Simulation summary

Within BLYP, the (001) surface of Ir2Co3 (space group Immm) (12.9 Å film) (remark: doubtful: it includes the strain energy of another functional's geometry) is found to have a surface energy γ of 2.23 J/m².
Within PBE0, Mo2O9W (space group Cmmm, No. 65) is found to have a calculated E_g of 1.63 eV.
Within rigid-ion Morse (force field), Sn2SiGeO8 (space group Immm) is found to have an arithmetic mean of the Voigt and Reuss shear moduli of 129.4 GPa, an E_Hill of 331.8 GPa, a largest normal-mode wavenumber at the simulation cell's Brillouin-zone center of 939.5 1/cm and an enthalpy of mixing ΔH_mix from the Cmmm end members SnGeO4 and SnSiO4 of 7.380 meV atom⁻¹.
C2K2Pd(11-20) (space group P-3m1, No. 164) (thickness t = 10.4 Å) was studied in DFT (LDA), where its surface energy γ equals 0.46 J/m².
Within B3LYP, Cu3SSe3V (space group R3m, No. 160) (remark: doubtful: it includes the strain energy of another functional's geometry) is found to have an enthalpy of mixing ΔH_mix from the P-43m end members Cu3VS4 and Cu3VSe4 of -1.233 meV atom⁻¹.
N substituting for O (next to 1 Ge and 2 Si) in GeSiO4 (space group Cmmm) (under +1% of biaxial strain in the (001) plane ({001} on the underlying tetragonal axes), 12.5% N) was studied in DFT-PBEsol, where its calculated largest energy gap near the Fermi level equals 1.280 eV and its calculated energy gap between occupied and unoccupied states equals 0.096 eV.
Within PBE+D3(BJ), a two-dimensional crystal of MoS2Se2W (space group Cm, No. 8) (2 layers thick) (remark: doubtful) is found to have an EA of 3.64 eV.
Within DFT-r2SCAN, a two-dimensional crystal of Ge2SSe (remark: doubtful: it includes the strain energy of another functional's geometry) is found to have an E_mix (reference: GeSe and GeS sheets of the same type) of 7.442 meV atom⁻¹.
A substitutional cobalt impurity at the copper site in Al5Cu (space group Cmmm, No. 65) (1 of 6 replaced) was studied in DFT-PBEsol, where its density of states within about 0.4 eV of the Fermi energy equals 0.381 states/eV per atom.
orthorhombic tritantalum pentanitride(001) (thickness t = 15.4 Å) was studied in optB88-vdW, where its IP equals 4.81 eV. In experiments on Ta3N5 (orthorhombic, Cmcm), the ionisation energy is 6.2 eV (nanostructure, UPS).
Within DFT-PBE, Heusler InMnNi2(110) (thickness t = 8.6 Å) is found to have a surface energy γ of 1.32 J/m².
A substitutional gallium impurity at the cobalt site in Co3GePtSi3 (space group R3, No. 146) (16.7% Ga-doped) was studied in DFT-PBE, where its density of states within about 0.4 eV of the Fermi energy equals 0.489 states/eV per atom.
N substituting for C (next to 6 Ta) in HfTaAlC (space group P-3m1) (1 in 8) was studied in DFT-r2SCAN, where its length of lattice vector a equals 3.162 Å, its c-axis lattice parameter equals 14.10 Å, its ⟨d⟩ from the doped site to its 6 NNs equals 2.200 Å and its change in average atomic volume equals -0.381 %.
Within DFT (LDA), the (001) surface of NiH (space group Fm-3m) (7.3 Å film) (remark: doubtful) is found to have a density of states within about 0.2 eV of the Fermi energy of 0.502 states/eV per atom.
Within DFT-PBE, a (0001) thin film of Tl (elemental thallium) (thickness ~14 Å, In replacing the outermost Tl atoms) is found to have a vacuum work function of 3.74 eV.
GeSi3Sn2 (space group P3m1, No. 156) was studied in r2SCAN+D3(BJ) (remark: doubtful: it includes the strain energy of another functional's geometry), where its ΔH_f equals 0.12 eV per atom.